DFT results

formula  space group  functional  lattice parameter a [Å]  mass per unit volume [g/cm3]  mean NN distance [Å]  shortest interatomic contact [Å]  experiment
cubic europium monosulfide  Fm3̄m, No. 225  DFT (PBEsol)  5.713  6.554  2.857  2.857  a = 5.97 Å, density = 5.75 g/cm³ (cubic, theoretical density)